hexagonal PuGa2 (P6/mmm), ε_biax = +0.75% in the (11-20) plane; r2SCAN meta-GGA; cell volume per atom 20.3 Å³/atom
triclinic C4H5N3O2 (P1); r²SCAN+D3(BJ); cell volume per atom 9.3 Å³/atom; vs lab value: volume 9.69 Å³/atom (105 K, diffraction)